Computed values

With r2SCAN, we obtain for orthorhombic Ga$_2$Co$_3$Mn [Cmmm, No. 65] a maximum local magnetic moment of 3.36 Bohr magnetons, a magnetization of 0.00 T, a Fermi-level spin polarization magnitude of 0.00 % and an energy advantage of parallel spin alignment over the best alternative arrangement of -28 meV per magnetic atom. With PBEsol, we obtain for tetragonal Pd$_{21}$Mn$_{11}$ [P4/mmm, No. 123] a maximum local magnetic moment of 3.84 Bohr magnetons, a magnetization of 0.51 T, a Fermi-level spin polarization magnitude of 6 % and an energy advantage of parallel spin alignment over the best alternative arrangement of -172 meV per magnetic atom. Experimentally, it has an ordered moment of 4 μB (for Mn, neutron diffraction). With r2SCAN+U, we obtain for rhombohedral Sn$_{15}$Ni$_{16}$GeO$_{48}$ [R3, No. 146] a maximum local magnetic moment of 1.72 Bohr magnetons, a magnetization of 0.00 T and an energy advantage of parallel spin alignment over the best alternative arrangement of -2 meV per magnetic atom. With r2SCAN+rVV10, we obtain for Ag16Hg7FeSn8Se32 [Cm] (remark: the magnetic order is undecided) a maximum local magnetic moment of 3.32 Bohr magnetons, a magnetization of 0.03 T and an energy advantage of parallel spin alignment over the best alternative arrangement of 0.0 meV per magnetic atom. With r2SCAN, we obtain for hexagonal AlSc$_3$C$_2$ [P6$_3$/mmc, No. 194] (remark: the magnetic order is undecided) a maximum local magnetic moment of 0.19 Bohr magnetons, a magnetization of 0.12 T, a Fermi-level spin polarization magnitude of 67 % and an energy advantage of parallel spin alignment over the best alternative arrangement of 3 meV per magnetic atom. Calculations on BaIrO3 [Cmcm] with r2SCAN (remark: the magnetic order is undecided) yield a maximum local magnetic moment of 0.63 Bohr magnetons, a magnetization of 0.16 T and a Fermi-level spin polarization magnitude of 75 %. As measured, BaIrO3 (9-layer polytype, C2/m) has a saturation moment per atom of 0.006 μB (5 K, magnetisation). Calculations on orthorhombic Ni$_4$CoLa [Cmmm, No. 65] with r2SCAN yield a maximum local magnetic moment of 1.92 Bohr magnetons, a magnetization of 0.44 T, a Fermi-level spin polarization magnitude of 58 % and an energy advantage of parallel spin alignment over the best alternative arrangement of 26 meV per magnetic atom. With r2SCAN+U+rVV10, we obtain for monoclinic MnCdI$_4$ [C2/m, No. 12] a maximum local magnetic moment of 4.64 Bohr magnetons, a magnetization of 0.00 T and an energy advantage of parallel spin alignment over the best alternative arrangement of -1 meV per magnetic atom. With r2SCAN, we obtain for monoclinic AgIr$_7$Co$_{24}$Sc$_{16}$ [C2/m, No. 12] a maximum local magnetic moment of 1.67 Bohr magnetons, a magnetization of 0.00 T, a Fermi-level spin polarization magnitude of 0.00 % and an energy advantage of parallel spin alignment over the best alternative arrangement of -6 meV per magnetic atom. With r2SCAN, we obtain for HoFe2Si2 [I4/mmm] (remark: 4f moments left out) a maximum local magnetic moment of 2.58 Bohr magnetons, a magnetization of 0.76 T, a Fermi-level spin polarization magnitude of 10 % and an energy advantage of parallel spin alignment over the best alternative arrangement of 39 meV per magnetic atom. With r2SCAN+rVV10, we obtain for Zr6Ru7Al16 [Fm-3m] a maximum local magnetic moment of 0.20 Bohr magnetons, a magnetization of 0.00 T, a Fermi-level spin polarization magnitude of 0.00 % and an energy advantage of parallel spin alignment over the best alternative arrangement of -4 meV per magnetic atom. With r2SCAN, we obtain for Sc3ZrGe3 [R3c] (remark: the magnetic order is undecided) a maximum local magnetic moment of 0.10 Bohr magnetons, a magnetization of 0.04 T, a Fermi-level spin polarization magnitude of 16 % and an energy advantage of parallel spin alignment over the best alternative arrangement of 0.0 meV per magnetic atom. Calculations on orthorhombic In$_3$Sr$_7$N$_2$ [Cmmm, No. 65] with r2SCAN+rVV10 yield a maximum local magnetic moment of 0.21 Bohr magnetons, a magnetization of 0.00 T, a Fermi-level spin polarization magnitude of 0.00 % and an energy advantage of parallel spin alignment over the best alternative arrangement of -18 meV per magnetic atom. With r2SCAN, we obtain for orthorhombic NiMn$_2$ [Pnma, No. 62] a maximum local magnetic moment of 3.70 Bohr magnetons, a magnetization of 0.00 T, a Fermi-level spin polarization magnitude of 0.00 % and an energy advantage of parallel spin alignment over the best alternative arrangement of -59 meV per magnetic atom. Calculations on cubic Zr$_{63}$Li [Im$\bar{3}$m, No. 229] with r2SCAN (remark: the magnetic order is undecided) yield a maximum local magnetic moment of 0.31 Bohr magnetons, a magnetization of 0.01 T and a Fermi-level spin polarization magnitude of 4 %. Calculations on triclinic RuHg$_3$Mg$_8$S$_{12}$ [P1, No. 1] with r2SCAN yield a maximum local magnetic moment of 1.22 Bohr magnetons and a magnetization of 0.04 T. With r2SCAN+rVV10, we obtain for Ca2BiCrO6 [Cmc21] (remark: the magnetic order is undecided) a maximum local magnetic moment of 0.77 Bohr magnetons, a magnetization of 0.08 T and an energy advantage of parallel spin alignment over the best alternative arrangement of 0.0 meV per magnetic atom. Calculations on Mn16O31S [Fmm2] with r2SCAN+U (remark: the magnetic order is undecided) yield a maximum local magnetic moment of 2.59 Bohr magnetons, a magnetization of 0.15 T, a Fermi-level spin polarization magnitude of 54 % and an energy advantage of parallel spin alignment over the best alternative arrangement of -14 meV per magnetic atom. Calculations on orthorhombic In$_{15}$MoAs$_{16}$ [Fmm2, No. 42] with HSEsol yield a maximum local magnetic moment of 1.71 Bohr magnetons and a magnetization of 0.04 T. Calculations on orthorhombic AlFeLi$_2$O$_4$ [C222$_1$, No. 20] with r2SCAN+U yield a maximum local magnetic moment of 3.80 Bohr magnetons, a magnetization of 0.00 T and an energy advantage of parallel spin alignment over the best alternative arrangement of -5 meV per magnetic atom. With r2SCAN+rVV10, we obtain for hexagonal Co$_{12}$Sc$_2$P$_7$ [P$\bar{6}$, No. 174] a maximum local magnetic moment of 1.17 Bohr magnetons, a magnetization of 0.30 T, a Fermi-level spin polarization magnitude of 21 % and an energy advantage of parallel spin alignment over the best alternative arrangement of 18 meV per magnetic atom. Calculations on rhombohedral NbTeSe [R3m, No. 160] with r2SCAN+D4 (remark: the magnetic order is undecided) yield a maximum local magnetic moment of 0.52 Bohr magnetons, a magnetization of 0.13 T, a Fermi-level spin polarization magnitude of 65 % and an energy advantage of parallel spin alignment over the best alternative arrangement of 1 meV per magnetic atom. Calculations on tetragonal Co$_6$GeSi [P4/mmm, No. 123] with r2SCAN yield a maximum local magnetic moment of 1.98 Bohr magnetons, a magnetization of 1.18 T, a Fermi-level spin polarization magnitude of 29 % and an energy advantage of parallel spin alignment over the best alternative arrangement of 130 meV per magnetic atom. With r2SCAN+rVV10, we obtain for Gd5Sb3 [P63/mcm] a maximum local magnetic moment of 7.55 Bohr magnetons, a magnetization of 1.98 T, a Fermi-level spin polarization magnitude of 3 % and an energy advantage of parallel spin alignment over the best alternative arrangement of 23 meV per magnetic atom.